Calculated properties

InAlS2 [No. 46], (010) facet, 18.0 Å thin film
functional: mBEEF
electron affinity: 3.6 eV

FePt4Ni3 [No. 139], (100) facet, 9.5 Å thin film
functional: DFT (PBEsol)
net moment: 0.8 μB per atom

Fe4PdPtNi10 [No. 10]
functional: MACE-MPA-0 (machine-learned potential)
transverse speed of sound in a polycrystal: 3.127 km/s
elastic Debye temperature: 456.4 K

BaMgLaBiO5 [Imm2]
functional: optPBE-vdW
remark: doubtful
mean electron mass: 1.18 electron masses

YAlSi, (110)-oriented film, thickness: approx. 7 Å, indexing: ordered cell, substitution: Cd for outermost Al
functional: hybrid DFT (HSE06)
density of states within about 0.2 eV of the Fermi level: 0.406 states/eV per atom

SnSSe [C2/c], sheet, 1 layer
functional: HISS
electron affinity: 5.0 eV

CdZn3Se2Te2 [No. 25], neutral Zn vacancy defect (next to 4 Te), periodic cell with 32 atoms
functional: optPBE-vdW
calculated widest gap near the Fermi level: 0.763 eV
calculated gap between filled and empty levels: 0.000 eV

Sr3Zn2Sn2 [No. 71], (010) facet, 12.0 Å thin film
functional: PET-OMat-S (machine-learned potential)
surface energy: 0.6 J/m²

Sb2OS2 [No. 36], (100) facet, 5.8 Å thin film
functional: hybrid DFT (HSE06)
remark: doubtful: the cells may differ in a second way, such as a distortion that only some of them made, so their differences needn't come from the stated change
electron affinity: 4.1 eV

Ruddlesden-Popper Ba2SnO4 [No. 139], (100) facet, 8.3 Å thin film
functional: hybrid DFT (HSE06)
surface energy: 0.8 J/m²

Ba2Pt, (11-20) film, about 9 Å thick, with Cu for the outermost Pt
functional: DFT (PBEsol)
remark: doubtful
density of states within about 0.2 eV of the Fermi level: 0.933 states/eV per atom

BaIr8P4 [I4/m], (110) surface, 7.3 Å film
functional: hybrid DFT (HSE06)
density of states within about 0.2 eV of the Fermi level: 0.266 states/eV per atom

RhZn7 [Fm-3m], neutral Zn vacancy (next to 2 Rh and 10 Zn), 32-atom cell, Rh-rich
functional: hybrid DFT (HSE06)
remark: doubtful: it includes the strain energy of another functional's geometry
defect formation energy: 0.5 eV

Na2SrCoO4 [I-4]
functional: hybrid DFT (HSE06)
net moment: 0.4 μB per atom

Fe2Co5NiPd4 [No. 8]
functional: EAM (force field)
shear modulus (Hill average): 51.62 GPa
Young's modulus (Hill average): 140.7 GPa
highest zone-centre vibration of the computed cell: 260.2 cm⁻¹
energy of mixing from Fe2Co5Ni5 and Fe2Co5Pd5 in the C2/m structure: 9.398 meV/atom
Poisson's ratio (Hill average): 0.363
longitudinal speed of sound in a polycrystal: 4.954 km/s

M-GdNbO4, Ru incorporated on the Nb sublattice, sublattice concentration 1/4
functional: hybrid DFT (HSE06)
remark: doubtful: a missing or small moment may come from starting with too little spin, or none
calculated widest gap near the Fermi level: 1.876 eV
calculated gap between filled and empty levels: 1.876 eV
net spin moment of the cell: 29 μB
lab value: undoped GdNbO4 (monoclinic fergusonite, C2/c): band gap 4.93 eV (powder, UV-vis diffuse reflectance)